Calculated properties

## Ba1 Ca1 F2 [R-3m]
DFT (PBEsol) results
shear modulus (VRH average): 17.82 GPa
VRH-averaged elastic modulus E: 46.70 GPa
c11: 65.66 GPa
c12: 29.40 GPa
c13: 27.20 GPa
c33: 70.14 GPa

## Be1 S2 Zn1 [P-4m2], uniaxial strain ε = +1.5% along [001]
DFT (PBEsol) results
E_strain: 0.911 meV per atom
σ_uniaxial (tensile > 0): 1.330 GPa

## As3 Ga3 N1 Sb1 [Amm2], constrained to the Ga3AlNAs3 lattice
DFT (PBEsol) results
remark: without LO-TO splitting
top zone-centre optical mode: 527 cm⁻¹

## Al1 La1 S1 Se1 [Pm], biaxially strained by +0.8% in the (001) plane
HISS results
calculated direct band gap: 1.666 eV
E_strain: 1.183 meV per atom
half-trace of the in-plane stress tensor (compression negative): 1.006 GPa

## 2H-SiC [P63mc], +1% uniaxial strain along [11-20]
SOGGA11-X results
calculated direct band gap: 6.934 eV
experimental value: unstrained SiC (cubic, F-43m): smallest direct gap = 6.0 eV (300 K)

## Mg3BN3 (magnesium boron nitride) [P4/mmm], (001)-plane biaxial strain: +1.6%, cell clamped out of plane
DFT (PBEsol) results
E_strain: 4.735 meV per atom
half-trace of the in-plane stress tensor (compression negative): 4.371 GPa

## VS2 (vanadium disulfide) [R-3m], constrained to the TaS2 lattice
DFT-LDA results
magnetic moment: 0.29 Bohr magnetons per atom

## wurtzite zinc sulphide, uniaxial strain ε = -0.8% along [11-20]
PET-OMAD-S (machine-learned potential) results
cell volume per atom: 19.2 Å3/atom
experimental value: unstrained ZnS (P63mc): volume = 19.81 Å³/atom (diffraction)

## V2WSi6 [C222]
r2SCAN-L results
cell volume per atom: 12.9 Å3/atom

## Ga1 Pt2 Si1 Zn4 [P-6m2]
PET-OMAD-S (machine-learned potential) results
formation energy: -0.40 eV per atom

## HfSe3 (hafnium triselenide) [P2_1/m], uniaxial strain ε = +1.5% along [010]
r2SCAN+D3(BJ) results
unit cell dimension a: 5.385 Å
b: 3.780 Å
lattice constant c: 9.419 Å
calculated density: 7.260 g/cm³
average nearest-neighbor distance: 2.535 Å
smallest first-neighbour distance of hafnium: 2.717 Å
experimental value: HfSe3 (P21/m): a = 5.379 Å (295 K, powder X-ray diffraction, on the paper's own axes)

## Mo1 Nb1 Zr1 [Imma]
HSEsol results
calculated band gap: 0.00 eV